Simulation summary

| formula | symmetry | system | method | remark | result | measured |
|---|---|---|---|---|---|---|
| SnGeSi₂O₈ | C2 | (010) in-plane biaxial strain of -2% | rigid-ion Morse (force field) | - | mean in-plane stress σ∥ (positive = tensile) -0.206 GPa | - |
| delafossite CuScO2 | R-3m | at 6 GPa | optB88-vdW | - | mean atomic volume 13 Å³ per atom | CuScO2 (R-3m) at ambient pressure: volume 12.75 Å³/atom (diffraction) |
| Ga₂TeSe | P6̄m2 | (0001) in-plane biaxial strain of -3% | PBE+D3(BJ) | - | out-of-plane strain ε⊥ for the (0001) orientation 1.664 % | - |
| Fe6PtAu | P4/mmm | - | DFT (r2SCAN) | - | magnetic moment per atom 2.2 μB per atom | - |
| Cd₃ZnSe₄ | P3m1 | (0001) in-plane biaxial strain of -0.75% | DFT (PBE) | - | mean atomic volume 28 Å³ per atom | - |
| boron nitride | P6̄m2 | -2.4% biaxial strain in (0001), no Poisson relaxation | rev-vdW-DF2 | - | lowest zone-center optical phonon frequency (negative if imaginary) 48.91 cm^-1 | - |
| Nd₂NiO₄ | I4/mmm | - | HSEsol | not the ground state | magnetic moment per atom 1.1 μB per atom | - |
| BaHfZn₂ | P4/mmm | - | DFT (r2SCAN) | - | elastic stiffness constant C13 41.56 GPa; elastic stiffness constant C33 100.8 GPa; elastic stiffness constant C44 31.71 GPa; ν_VRH 0.266; longitudinal sound velocity vl (polycrystalline) 3.523 km/s; polycrystalline shear wave velocity 1.990 km/s | - |
| cubic potassium tantalate | - | - | DFT (PBE) | - | conduction-band effective mass 0.41 m0 | electron mass 0.8 m_e (perovskite, density-of-states, Seebeck coefficient) |
| Sn₄S₃Se | C2/m | - | DFT (r2SCAN) | - | ρ 5.355 g/cm³; average nearest-neighbor distance 2.908 Å; a 13.76 Å; cell length b 4.147 Å; lattice parameter c 7.173 Å; lattice angle β of the conventional cell 99.92 deg | - |
| PdNi₆Cu₂Sn₃ | P3̄m1 | pressurized to 3 GPa | WC | - | N(E) within ~0.4 eV of EF 0.550 states/eV per atom | - |
| HfZrNb2O8 | Amm2 | - | DFT (PBEsol) | - | mean atomic volume 11 Å³ per atom | - |
| Au₃Cu | Pm3̄m | -1% uniaxial strain parallel to [001] | r2SCAN+D4 | doubtful | N(E) within ~0.2 eV of EF 0.314 states/eV per atom | - |
| Pd4SiGe3 | Pm | at 20 GPa | DFT-LDA | - | N(E) within ~0.2 eV of EF 0.228 states/eV per atom | - |
| thallium bismuth sulfide | R3̄m | pressurized to 1 GPa | DFT (r2SCAN) | - | volume change -2.065 % | - |
| NbMoSe₂Te₂ | - | sheet, ε_biax = +3% in plane | DFT (PBEsol) | - | average nearest-neighbor distance 2.627 Å; thickness between the outermost atoms 3.882 Å; smallest first-neighbour distance of selenium 2.537 Å; longest Se–X distance (X = first-shell neighbor) 2.647 Å | - |